Calculated properties

We ran r²SCAN+rVV10 on cerium osmium phosphide (CeOs4P12) (Im-3) and found that its incompressibility is 192 GPa. Experimentally, it has a bulk modulus of 150 GPa (filled skutterudite, LaFe4P12 type, x-ray diffraction).

When monoclinic lanthanum phosphate is calculated with r²SCANh, the incompressibility is 118 GPa. When it is measured, the bulk modulus is 125 GPa (single crystal, high-pressure single-crystal X-ray diffraction).